Crystal, Symmetry, System, Method, Remark, Result, measured
orthorhombic iodine pentafluoride, Cmc21, -, HSE06+BSE, -, binding energy Eb of the lowest-energy direct exciton 2.918 eV; lowest bright exciton energy 3.696 eV; index of refraction n at a wavelength of 589 nm accounting for electron-hole attraction 1.607, -
tetragonal Ca4AsSe2Cl, I4/mmm, -, LDA, -, volume 24 Å3/atom, -
Ba2LuWO6, I4/mmm, -, MS0, -, calculated band gap 0.0 eV, -
cubic AuPbAs, P213, -, LDA, -, calculated band gap 0.0 eV, -
tetragonal germanium disulfide, I-42d, (100) plane strained biaxially by +1%, DD-RSH-CAM, -, calculated minimum direct energy gap 4.537 eV, -
rhombohedral TlSbSeTe, R3m, -, B3PW91, -, calculated band gap 0.8 eV, -
orthorhombic TiWO5, Amm2, -, r²SCAN, -, D(E) averaged from about 0.2 eV below to about 0.2 eV above EF 0.081 states/eV per atom, -
orthorhombic ZrCoSi, Pnma, "under biaxial strain of +2.4% in the (010) plane, other dimensions fixed", r²SCAN, -, average nearest-neighbor distance ⟨dNN⟩ 2.473 Å; minimum distance from Si to its nearest neighbors 2.341 Å; maximum distance from Si to its first-shell neighbors 2.825 Å, -
1T-tantalum ditelluride, P-3m1, -, rev-vdW-DF2, -, D(E) averaged from about 0.2 eV below to about 0.2 eV above EF 0.614 states/eV per atom; Fermi velocity averaged over the Fermi surface 5.053 10⁵ m/s, -
tetragonal CoRu2Ni, P4/mmm, -, BLYP+SOC, doubtful, magnetic moment per atom 0.3 μB/atom, -
SnGeSi8, Imm2, -1% uniaxial strain along [001], SCAN+rVV10, -, volume 21 Å3/atom, -
cubic Ca2ScNbO6, Fm-3m, -, QSGW, -, calculated minimum direct energy gap 5.653 eV, -
Ni, Fm-3m, -, LDA, -, D(E) averaged from about 0.2 eV below to about 0.2 eV above EF 1.759 states/eV per atom; Fermi velocity averaged over the Fermi surface 2.722 10⁵ m/s; spin polarization ratio near the Fermi energy -79.04 %; largest local magnetic moment (spin contribution) 0.603 Bohr magnetons, "ordered moment = 0.62 μB (for Ni, neutron scattering)"
tetragonal TiRu2Ni, P4/mmm, -, r²SCAN, -, calculated band gap 0.0 eV, -
cubic TaFe4Hg, F-43m, with the lattice vectors of TaFe4Zn, r²SCAN, -, elastic constant C44 129.7 GPa; largest local magnetic moment (spin contribution) 2.238 Bohr magnetons; Poisson's ratio from the Hill-averaged bulk and shear moduli 0.281; longitudinal sound velocity vl (polycrystalline) 5.325 km s⁻¹; shear sound speed (polycrystalline) 2.939 km s⁻¹; θD^el 417.7 K, -
tetragonal TiV2N, P4/nmm, with the lattice vectors of ZrV2N, r²SCAN, -, incompressibility 133 GPa, -